Computed values

YGaN2 (space group P-4m2) by LDA => volume per atom 14.2 A^3/atom
ordered W0.5Mo0.5 (space group P4/nmm) by MS2 => volume per atom 15.5 A^3/atom
RhRu5 (space group P-6m2) by PET-MAD-S 1.6 (machine-learned potential) => volume per atom 13.5 A^3/atom
fluorite-type lanthanum dihydride (space group Fm-3m), biaxially strained by +1% in the (001) plane by LDA => volume per atom 14.4 A^3/atom; vs measured: unstrained LaH2 (Fm-3m): volume 15.17 Å³/atom (diffraction)
B1 lanthanum antimonide by PBEsol => volume per atom 33.6 A^3/atom; vs measured: volume 34.35 Å³/atom (diffraction)
K4H3I (space group Pm-3m) by PET-OMAD-S (machine-learned potential) => volume per atom 31.8 A^3/atom
β-cristobalite silicon dioxide (space group I-42d), biaxially strained by -4.5% in the (110) plane by BKS (force field) => volume per atom 15.2 A^3/atom; vs measured: unstrained SiO2 (P3221): volume 12.56 Å³/atom (diffraction)
cubic lithium bismuthide (space group Fm-3m) by PBE+D3 => volume per atom 18.1 A^3/atom